Computed values

NbV4B4 in I4/m, no. 87 | PBEsol (remark: without LO-TO splitting) | highest optical phonon frequency at Γ: 689 cm-1
Ag2GeSiS4 in Fmm2, no. 42 | r2SCAN (remark: without LO-TO splitting) | highest optical phonon frequency at Γ: 523 cm-1
AlCo3 in Fm-3m, no. 225 | LDA (remark: without LO-TO splitting) | highest optical phonon frequency at Γ: 369 cm-1
NiPtCo in Imm2, no. 44 | r2SCAN (remark: without LO-TO splitting) | highest optical phonon frequency at Γ: 225 cm-1
Al2ZnW in I-4m2, no. 119, ε_biax = +2% in the (001) plane, all other strains zero | HSE06 (remark: without LO-TO splitting) | highest optical phonon frequency at Γ: 327 cm-1
GeBi2Te4 in R-3m, no. 166, under uniaxial strain of -1.5% in the [0001] direction, other dimensions fixed | r²SCAN+rVV10 (remark: without LO-TO splitting) | highest optical phonon frequency at Γ: 153 cm-1; vs expt.: unstrained GeBi2Te4 (R-3m): highest zone-centre phonon 159.8 cm⁻¹ (single crystal, 4 K, Raman scattering)
AgLaO3 in R-3c, no. 167 | PBEsol (remark: without LO-TO splitting) | highest optical phonon frequency at Γ: 564 cm-1
Zn5HgS3Te3 in P3m1, no. 156 | r2SCAN (remark: without LO-TO splitting) | highest optical phonon frequency at Γ: 324 cm-1
HgMgTe2 in P-4m2, no. 115, (001) plane strained biaxially by -0.5% | B3LYP+SOC (remark: without LO-TO splitting) | highest optical phonon frequency at Γ: 241 cm-1
MgSr2BN3 in P4/mmm, no. 123 | PET-OMAD-S (machine-learned potential) (remark: without LO-TO splitting) | highest optical phonon frequency at Γ: 1725 cm-1
Mo5Ta in Cmmm, no. 65 | PET-OMat-S (machine-learned potential) (remark: without LO-TO splitting) | highest optical phonon frequency at Γ: 257 cm-1
TaTiWMo in P4mm | PET-OMat-S (machine-learned potential) (remark: without LO-TO splitting) | highest optical phonon frequency at Γ: 267 cm-1
CaBaOTe in P63mc, no. 186 | BEEF-vdW (remark: without LO-TO splitting) | highest optical phonon frequency at Γ: 522 cm-1
PtRu in P4/nmm, no. 129 | r2SCAN (remark: without LO-TO splitting) | highest optical phonon frequency at Γ: 242 cm-1
Al3ZnSc2 in R-3m, no. 166, (0001) plane strained biaxially by +0.75% | HSE06 (remark: without LO-TO splitting) | highest optical phonon frequency at Γ: 426 cm-1
CoCaLiH6 in F-43m, no. 216 | r2SCAN (remark: without LO-TO splitting) | highest optical phonon frequency at Γ: 1906 cm-1